tetragonal Ni2Cu(001) slab (space group I41/amd), t_film = 20.9 Å / GGA-PBEsol / magnetization M: 0.33 Bohr magnetons per atom
AuGeP2 (space group I-42d), (110) surface, 7.8 Å film / HSE06 / EA: 4.97 eV
cubic Laves phase Mg2Th / r²SCAN / N(E) within ~0.4 eV of EF: 0.914 states/eV per atom
orthorhombic TiB(100) slab (space group Cmcm), t_film = 6.5 Å / rMS-RPBEl / N(E) within ~0.2 eV of EF: 0.625 states/eV per atom
monoclinic LaI2 (space group Cm), neutral Va(I) defect (site 1 of 2), periodic cell with 36 atoms / r2SCAN+D3(BJ) / N(E) within ~0.4 eV of EF: 0.847 states/eV per atom
cubic ordered Mg0.25Hg0.75S (space group P-43m), P(S) defect, 1/32 substitution / r2SCAN+D3(BJ)+SOC (remark: doubtful: it includes the strain energy of another functional's geometry) / substitutional energy: 2.12 eV
Nb2MoSe2Te4 (space group P3m1) / OFR2 (remark: doubtful: it includes the strain energy of another functional's geometry) / formation energy: -0.49 eV per atom
tetragonal LaRhNiSnAs(100) slab (space group P4/nmm), t_film = 6.4 Å / r2SCAN+rVV10 (remark: doubtful: the cell's symmetry or starting geometry may have kept it from a lower structure) / surface energy σ: 1.33 J m-2
triclinic Li2TlMnBr6(100) slab (space group P-1), t_film = 10.4 Å / HSE06 (remark: doubtful: the cells may differ in a second way, such as a distortion that only some of them made, so their differences needn't come from the stated change) / EA: 6.21 eV
triclinic In3GaNAs3 (space group P1) / GGA-PBEsol / mean atomic volume: 23.2 Å³/atom
trigonal RaCd2As2(11-20) slab (space group P-3m1), t_film = 6.8 Å / r²SCAN / calculated direct band gap: 0.493 eV
tetragonal AgAl2Te4 (space group P-42m), neutral N(i) defect, periodic cell with 28 atoms / r²SCAN / maximum host-atom displacement: 1.037 Å
rock-salt SrO (space group Fm-3m), Ta substituting for Sr, 1 in 16 / vdW-DF2 (remark: doubtful: the cell isn't fully relaxed) / calculated largest spacing between adjacent energy levels near the Fermi level: 3.033 eV / calculated occupied-unoccupied gap: 0.000 eV; vs experimental value: undoped SrO (Fm-3m): band gap = 5.7 eV
monoclinic Sc2Te3 (space group C2/m), neutral Va(Te) defect (site 2 of 2), 30-atom cell, Te-rich growth conditions / GGA-PBEsol / formation enthalpy: 2.94 eV
AsS2 (space group C2), sheet, 3 layers / r2SCAN+D3(BJ)-ATM / hole conductivity effective mass (directional harmonic mean): 0.509 m0
hexagonal Mg14YMn (space group P-6m2), neutral Mn(Mg) defect (next to 12 Mg), periodic cell with 32 atoms / r²SCAN / N(E) within ~0.4 eV of EF: 0.503 states/eV per atom / DOS spin polarization near EF: -12.92 % / net spin magnetization integrated over the cell: 13.28 μB / maximum local spin moment: 4.202 μB
monoclinic PtSbAs(010) slab (space group P21/c), t_film = 9.4 Å / r²SCAN / average nearest-neighbor distance ⟨dNN⟩: 2.521 Å / geometric slab thickness excluding atomic radii: 8.008 Å / minimum nearest-neighbour distance: 2.421 Å
YIr2P2 (space group P4/nmm), (100) surface, 4.1 Å film / r2SCAN+D3(BJ)-ATM / N(E) within ~0.2 eV of EF: 0.752 states/eV per atom
ZrSeTe, neutral Te vacancy in a sheet, 36-atom cell / GGA-PBEsol / WF: 4.88 eV
Hf2Ti2Cr3N7 (space group R3m), C substituting for N (site 6 of 7), 14.3% C / N12 / N(E) within ~0.4 eV of EF: 0.342 states/eV per atom / DOS spin polarization near EF: -19.68 % / net spin magnetization integrated over the cell: 6.016 μB / maximum local spin moment: 2.171 μB
Pt7PdGe2Si6 (space group Pm), neutral Ge vacancy (next to 6 Pt and 2 Si), 32-atom cell, from the pure elements / r2SCAN+SOC (remark: doubtful: it includes the strain energy of another functional's geometry) / formation enthalpy: 0.50 eV
M'-type YTaO4, Au(Ta) defect, 1/4 substitution / GW (G0W0@r2SCAN) / calculated largest spacing between adjacent energy levels near the Fermi level: 3.761 eV / calculated occupied-unoccupied gap: 3.761 eV; vs experimental value: YTaO4 (P2/c): optical gap = 5.1 eV (at an unstated temperature, from absorption and luminescence, on a powder)
tetragonal ordered Hf2Ge0.5Si0.5(101) slab (space group P4/mcc), t_film = 8.1 Å / HSE06 / WF: 3.49 eV
Sc7AlN8 (space group P2/m), neutral Sc vacancy (site 1 of 5), 32-atom cell, from the pure elements / r2SCAN+rVV10 (remark: doubtful: it includes the strain energy of another functional's geometry) / formation enthalpy: 10.18 eV